formula; symmetry; system; measured; theory; remark; result
Ag1 Co3; Pmmm; -; -; MACE-MPA-0 (machine-learned potential); -; "shear modulus (Hill average) 56.79 GPa; Young's modulus (Hill average) 150.9 GPa; Poisson's ratio (Hill average) 0.329; longitudinal speed of sound in a polycrystal 4.933 km/s; transverse speed of sound in a polycrystal 2.492 km/s; elastic Debye temperature 354.4 K"
Hg4S2SeTe; P3m1; -; -; PET-OMat-S (machine-learned potential); -; "shear modulus (Hill average) 13.27 GPa; Young's modulus (Hill average) 35.96 GPa; elastic constant C11 58.95 GPa; elastic constant C12 32.92 GPa; elastic constant C13 29.32 GPa; elastic constant C33 70.57 GPa"
cubic cadmium sulfide; F-43m; -; "CdS (P63mc): Young's modulus = 45 GPa; CdS (hexagonal, P63mc): shear modulus = 15 GPa (polycrystal, 293 K)"; DFT-PBEsol; -; "shear modulus (Hill average) 17.74 GPa; Young's modulus (Hill average) 48.56 GPa; elastic constant C11 74.42 GPa; elastic constant C12 55.08 GPa; elastic constant C44 26.61 GPa"
Al1 Ga1 In2 Sb4; R3m; -; -; PBE+D3(BJ); -; "shear modulus (Hill average) 23.50 GPa; Young's modulus (Hill average) 60.17 GPa; elastic constant C11 80.31 GPa; elastic constant C12 30.34 GPa; elastic constant C13 25.02 GPa; elastic constant C33 89.13 GPa"
Ga3NPAs; P3m1; -; -; SevenNet-l3i5 (machine-learned potential); -; "shear modulus (Hill average) 31.30 GPa; Young's modulus (Hill average) 82.58 GPa; elastic constant C11 116.8 GPa; elastic constant C12 60.53 GPa; elastic constant C13 48.71 GPa; elastic constant C33 135.3 GPa"
Ge1 Ni6 Pd2 Si7; Pm; -; -; MACE-MPA-0 (machine-learned potential); -; "shear modulus (Hill average) 66.40 GPa; Young's modulus (Hill average) 174.2 GPa; Poisson's ratio (Hill average) 0.312; longitudinal speed of sound in a polycrystal 6.026 km/s; transverse speed of sound in a polycrystal 3.152 km/s; elastic Debye temperature 447.0 K"
Zr3GeO8; P2/m; on the lattice of Sn3GeO8; -; MACE-MPA-0 (machine-learned potential); -; "shear modulus (Hill average) 83.37 GPa; Young's modulus (Hill average) 223.6 GPa; Poisson's ratio (Hill average) 0.341; longitudinal speed of sound in a polycrystal 7.892 km/s; transverse speed of sound in a polycrystal 3.877 km/s; elastic Debye temperature 568.8 K"
C2 Mn1 O6 Zn1; R-3; -; -; MACE-MPA-0 (machine-learned potential); -; "shear modulus (Hill average) 43.29 GPa; Young's modulus (Hill average) 114.5 GPa; elastic constant C11 193.7 GPa; elastic constant C12 89.35 GPa; elastic constant C13 65.47 GPa; elastic constant C33 152.6 GPa"
Ba2 O6 Sc1 Ta1; P4/mmm; -; -; DFT-PBEsol; -; "shear modulus (Hill average) 100.5 GPa; Young's modulus (Hill average) 249.3 GPa; elastic constant C11 334.7 GPa; elastic constant C12 88.69 GPa; elastic constant C13 81.16 GPa"
HfZrGe2O8; I-4m2; -; -; SevenNet-l3i5 (machine-learned potential); -; "shear modulus (Hill average) 83.45 GPa; Young's modulus (Hill average) 219.3 GPa; elastic constant C11 344.6 GPa; elastic constant C12 74.64 GPa; elastic constant C13 134.5 GPa; elastic constant C33 421.1 GPa"
AlIn3O6; R3; -; -; SevenNet-l3i5 (machine-learned potential); -; "shear modulus (Hill average) 71.55 GPa; Young's modulus (Hill average) 187.4 GPa; elastic constant C11 293.9 GPa; elastic constant C12 143.6 GPa; elastic constant C13 99.95 GPa; elastic constant C33 227.6 GPa"
Ag1 Au1 K4 P2; Cm; -; -; PET-MAD-S 1.6 (machine-learned potential); -; "shear modulus (Hill average) 11.32 GPa; Young's modulus (Hill average) 29.53 GPa; highest zone-centre vibration of the computed cell 306.2 cm⁻¹; energy relative to the C2/m order with 100% unlike pairs 1.545 meV/atom"
β-cobalt aluminide; -; -; Young's modulus = 300 GPa; SevenNet-l3i5 (machine-learned potential); -; "shear modulus (Hill average) 86.69 GPa; Young's modulus (Hill average) 224.6 GPa; elastic constant C11 257.8 GPa; elastic constant C12 145.3 GPa; elastic constant C44 115.9 GPa"
ZrTaGe2Si2; C2; -; -; MACE-MPA-0 (machine-learned potential); -; "shear modulus (Hill average) 106.7 GPa; Young's modulus (Hill average) 264.8 GPa; Poisson's ratio (Hill average) 0.241; longitudinal speed of sound in a polycrystal 6.217 km/s; transverse speed of sound in a polycrystal 3.630 km/s; elastic Debye temperature 473.8 K"
ZrSSe; P3m1; -; -; PBE+D3(BJ); -; "shear modulus (Hill average) 26.74 GPa; Young's modulus (Hill average) 64.98 GPa; elastic constant C11 123.9 GPa; elastic constant C12 25.20 GPa; elastic constant C13 9.42 GPa"
Ag1 F3 Mn1; Pm-3m; -; -; MACE-MPA-0 (machine-learned potential); not the ground state; "shear modulus (Hill average) 20.13 GPa; Young's modulus (Hill average) 55.45 GPa; highest zone-centre vibration of the computed cell 510.9 cm⁻¹; Poisson's ratio (Hill average) 0.377; longitudinal speed of sound in a polycrystal 4.527 km/s; transverse speed of sound in a polycrystal 2.011 km/s"
SnSiGe2; Pmm2; -; -; DFT (LDA); -; "shear modulus (Hill average) 46.17 GPa; Young's modulus (Hill average) 113.0 GPa; Poisson's ratio (Hill average) 0.223; Vickers hardness (empirical estimate) 6.972 GPa; longitudinal speed of sound in a polycrystal 5.045 km/s; transverse speed of sound in a polycrystal 3.011 km/s"
cubic barium stannate; -; -; shear modulus = 99.9 GPa (ceramic, 298 K, 95% dense), Young's modulus = 244 GPa (powder, ultrasonic pulse-echo), Poisson's ratio = 0.22 (cubic, ceramic, 298 K, about 95% dense, derived from measured E and G); PET-OMAD-S (machine-learned potential); -; "shear modulus (Hill average) 94.58 GPa; Young's modulus (Hill average) 233.3 GPa; elastic constant C11 275.5 GPa; elastic constant C12 80.80 GPa; elastic constant C44 92.79 GPa; Poisson's ratio (Hill average) 0.233"
strontium manganite; Pm-3m; -; -; SevenNet-l3i5 (machine-learned potential); not the ground state; "shear modulus (Hill average) 69.38 GPa; Young's modulus (Hill average) 167.0 GPa; elastic constant C11 159.0 GPa; elastic constant C12 61.17 GPa; elastic constant C44 87.67 GPa; Poisson's ratio (Hill average) 0.203"
wurtzite ZnS; P63mc; started as wurtzite; shear modulus = 33.3 GPa (single crystal), Young's modulus = 87.3 GPa (single crystal); DFT-PBEsol; -; "shear modulus (Hill average) 33.78 GPa; Young's modulus (Hill average) 88.66 GPa; energy relative to the R3m structure 0.73 meV/atom"
Cs4 F5 K1; C2/m; -; -; SevenNet-l3i5 (machine-learned potential); -; "shear modulus (Hill average) 11.08 GPa; Young's modulus (Hill average) 27.96 GPa; Poisson's ratio (Hill average) 0.262; longitudinal speed of sound in a polycrystal 2.894 km/s; transverse speed of sound in a polycrystal 1.644 km/s; elastic Debye temperature 181.5 K"
Cr1 N2 Ta1; P4/mmm; -; -; PET-OMat-S (machine-learned potential); -; "shear modulus (Hill average) 101.2 GPa; Young's modulus (Hill average) 269.9 GPa; elastic constant C11 404.4 GPa; elastic constant C12 254.8 GPa; elastic constant C13 129.7 GPa; elastic constant C33 583.6 GPa"
Hf5 N8 Sn1; F-43m; -; -; PET-OMat-S (machine-learned potential); -; "shear modulus (Hill average) 85.58 GPa; Young's modulus (Hill average) 224.4 GPa; elastic constant C11 276.6 GPa; elastic constant C12 158.9 GPa; elastic constant C44 110.0 GPa; Poisson's ratio (Hill average) 0.311"
As1 In2 P1; I-42d; -; -; DFT-PBEsol; -; "shear modulus (Hill average) 29.28 GPa; Young's modulus (Hill average) 75.68 GPa; elastic constant C11 86.14 GPa; elastic constant C12 47.83 GPa; elastic constant C13 48.18 GPa; elastic constant C33 86.23 GPa"